DFT (LDA) gives Ge$_2$Mn (space group P4/mmm) (ferromagnetically ordered) a volume of 14 Å³ per atom.
PET-OMAD-S (machine-learned potential) predicts that LiCdBN2 (space group I-4m2) has a volume of 15 Å³ per atom.
DFT (r2SCAN) gives chalcopyrite CuGaS2 (space group I-42d) (+1.5% uniaxial strain along [100]) a volume of 19 Å³ per atom. In experiments on unstrained CuGaS2 (I-42d), the volume is 18.72 Å³/atom (diffraction).
DFT (PBEsol) predicts that ordered In$_{0.4}$Ga$_{0.6}$As$_{0.8}$Sb$_{0.2}$ (space group I$\bar{4}$m2) (uniaxial strain ε = +1% along [100]) has a volume of 26 Å³ per atom.
PET-MAD-S 1.6 (machine-learned potential) gives Mo$_3$W$_4$ (space group I4/mmm) (uniaxial strain ε = +1% along [110]) a volume of 16 Å³ per atom.
DFT (PBEsol) gives CrMn$_3$Ni$_2$ (space group Amm2) (at 12 GPa) a volume of 10 Å³ per atom.
EAM (force field) gives body-centered cubic Ag (at 7.5 GPa) a volume of 16 Å³ per atom. Experimentally, Ag (Fm-3m) at ambient pressure has a volume of 17.05 Å³/atom (293 K, diffraction).
r2SCAN+D3(BJ) predicts that 1T-Nb2CS2 (space group P-3m1) (at 1.5 GPa) has a volume of 16 Å³ per atom. In the lab, Nb2CS2 (P-3m1) at ambient pressure shows a volume of 15.82 Å³/atom (diffraction).
hybrid DFT (HSE06) predicts that Co$_2$Ga$_4$IrNi (space group R$\bar{3}$m) (remark: doubtful) has a volume of 13 Å³ per atom.
MEAM (force field) gives CSi (space group P$\bar{4}$m2) (+1% (001) biaxial strain) a volume of 11 Å³ per atom. In the lab, unstrained CSi (24-layer polytype, R3m) shows a volume of 10.37 Å³/atom (diffraction).
PET-MAD-S 1.6 (machine-learned potential) predicts that Cu$_2$MgSSe$_3$Si (space group Cm) has a volume of 21 Å³ per atom.
AM05 gives Ag$_2$O$_4$SiZn (space group I$\bar{4}$) a volume of 13 Å³ per atom. As measured, Ag2O4SiZn (Pc) has a volume of 12.98 Å³/atom (diffraction).
SevenNet-0 (machine-learned potential) predicts that Mo$_5$Nb$_6$Ni (space group Immm) has a volume of 17 Å³ per atom.
DFT (PBEsol) gives PdAuAgIn (space group F-43m) a volume of 17 Å³ per atom.
DFT (r2SCAN) gives HfAuZn4 (space group P6/mmm) (-0.8% uniaxial strain along [0001]) a volume of 16 Å³ per atom.
DFT (r2SCAN) gives TiFe2Ga (space group Fm-3m) (remark: doubtful) a volume of 13 Å³ per atom. Measurements on it find a volume of 12.54 Å³/atom (diffraction).
DFT (PBEsol) predicts that F$_6$InPd (space group P$\bar{1}$) has a volume of 14 Å³ per atom.
DFT (r2SCAN) gives PuSb (space group Pm$\bar{3}$m) a volume of 27 Å³ per atom. Experimentally, PuSb (Fm-3m) has a volume of 30.15 Å³/atom (diffraction).
MACE-MPA-0 (machine-learned potential) predicts that Co$_3$Nb (space group I4/mmm) (at 6 GPa) has a volume of 12 Å³ per atom.
DFT (PBEsol) predicts that Cu$_2$F$_8$NiSr (space group P2/m) (remark: not the ground state) has a volume of 13 Å³ per atom.
PET-OMat-S (machine-learned potential) gives GeIr (space group P2$_1$/c) a volume of 16 Å³ per atom. Experiment gives GeIr (Pnma) a volume of 15.37 Å³/atom (diffraction).
hybrid DFT (HSE06) gives MgZnSe2 (space group R3m) (+1.6% biaxial strain in the (10-10) plane) a volume of 25 Å³ per atom.
DFT (r2SCAN) gives C$_8$MoSi$_3$Ta$_4$ (space group P3m1) a volume of 13 Å³ per atom.
PET-OMAD-S (machine-learned potential) predicts that CdPb$_6$S$_7$ (space group I4/mmm) (-0.5% (001) biaxial strain) has a volume of 25 Å³ per atom.
DFT (PBEsol) predicts that AuPt$_3$Sn$_4$Sr$_2$ (space group P$\bar{4}$m2) has a volume of 23 Å³ per atom.
hybrid DFT (HSE06) predicts that Ca$_2$CdO$_3$ (space group Immm) has a volume of 14 Å³ per atom.
MS-PBEl predicts that MAX-phase CGaTi$_2$ (uniaxial strain ε = -2.4% along [0001]) has a volume of 13 Å³ per atom.
GFN1-xTB (tight binding) gives As$_3$Ga$_7$P$_3$Sb (space group Imm2) a volume of 24 Å³ per atom.
DFT (PBEsol) predicts that LaCuSb2O7Cl (space group P4/mmm) has a volume of 15 Å³ per atom.
DFT (r2SCAN) predicts that LaInTeSe (space group Pm) has a volume of 29 Å³ per atom.
MACE-MPA-0 (machine-learned potential) gives CoPtNiGa (space group P4/nmm) a volume of 13 Å³ per atom.
SG4 predicts that Al$_2$Cu$_2$IrNi$_2$Pt (space group P$\bar{4}$m2) has a volume of 13 Å³ per atom.